Calculated properties

Formula; Space group; System; Method; Remark; Result; measured
Zn6PAs3; R-3m; -; LDA; -; DOS(EF) 0.176 states/eV per atom; -
NaSrP; P-62m, No. 189; (0001) plane strained biaxially by -0.5%; PET-MAD-S 1.6 (machine-learned potential); -; frequency of the lowest Γ-point optical mode (negative values denote imaginary frequencies) 90.53 1/cm; -
CdHgSSe; R3m, No. 160; uniaxial [0001] strain of -1.5%; MACE-MPA-0 (machine-learned potential); -; V/N 28 A^3/atom; -
Cd5Hg3S7Se; R3m, No. 160; -; PET-OMat-S (machine-learned potential); without LO-TO splitting; maximum zone-center phonon frequency (no LO-TO splitting) 276 1/cm; -
NaCrP2S7; C2, No. 5; -; PBE0; -; net magnetization 0.3 Bohr magnetons per atom; -
3C-carborundum; -; (111) plane strained biaxially by -1%; GFN1-xTB (tight binding); -; frequency of the lowest Γ-point optical mode (negative values denote imaginary frequencies) 695.7 1/cm; -
titanium orthosilicate (TiSiO4); Cmmm, No. 65; ε_biax = +1.5% in the (001) plane, all other strains zero; PET-MAD-S 1.6+D3(BJ) (machine-learned potential); -; "strain energy per atom 6.730 meV per atom; half-trace of the in-plane stress tensor (compression negative) 7.584 GPa"; -
LaTeCl; P4/nmm, No. 129; uniaxial [110] strain of -2.4%; r2SCAN; -; "a 4.510 Å; cell parameter along the c axis 8.377 Å; density 5.886 g/cm³; mean nearest-neighbour (NN) spacing 3.118 Å; shortest Cl–X distance (X in the first shell) 3.024 Å; maximum first-shell Cl–neighbour separation r_max 3.233 Å"; unstrained LaTeCl (P4/nmm): a = 4.517, c = 8.274 Å (X-ray diffraction)
NbTaAl10; P312; -; PBEsol; -; "density 4.689 g/cm³; mean nearest-neighbour (NN) spacing 2.788 Å; a 4.975 Å; cell parameter along the c axis 8.981 Å; avg. NN distance at the Ta site (12 neighbors) 2.829 Å"; -
Na3As-type trilithium phosphide; -; -; PET-OMat-S (machine-learned potential); -; "shear modulus (VRH average) 35.05 GPa; polycrystalline Young's modulus (Hill) 81.33 GPa; C11 99.23 GPa; C12 21.82 GPa; C13 1.52 GPa; C33 111.2 GPa"; -
HgCd2SeTe2; I-4m2; -; PBE; doubtful; "shear modulus (VRH average) 12.95 GPa; polycrystalline Young's modulus (Hill) 34.87 GPa; C11 58.80 GPa; C12 23.12 GPa; C13 32.18 GPa; C33 47.37 GPa"; -
MgZnO2; Cm, No. 8; uniaxial [001] strain of +4.5%; rigid-ion Morse (force field); -; "strain energy per atom 7.722 meV per atom; uniaxial stress (+ tensile, − compressive) 4.806 GPa"; -
orthorhombic silicon(IV) selenide; Ibam, No. 72; (100) plane strained biaxially by +3%; rev-vdW-DF2; -; V/N 29 A^3/atom; unstrained SiSe2 (Ibam): volume 28.25 Å³/atom (diffraction)
Sr4AgCuO8; C2/m, No. 12; (001) plane strained biaxially by -4.5%; PBE; -; "strain energy per atom 40.87 meV per atom; half-trace of the in-plane stress tensor (compression negative) -11.19 GPa"; -
GaAl3N4; R-3m, No. 166; ε_biax = +1.5% in the (11-20) plane, all other strains zero; MACE-MPA-0 (machine-learned potential); -; "strain energy per atom 6.950 meV per atom; half-trace of the in-plane stress tensor (compression negative) 8.267 GPa"; -
Co2GeSi; P2_1, No. 4; -; PBE; -; "a 4.535 Å; b 4.537 Å; cell parameter along the c axis 4.551 Å; density 7.752 g/cm³; mean nearest-neighbour (NN) spacing 2.345 Å; angle β between the conventional lattice vectors a and c 90.61 degrees"; -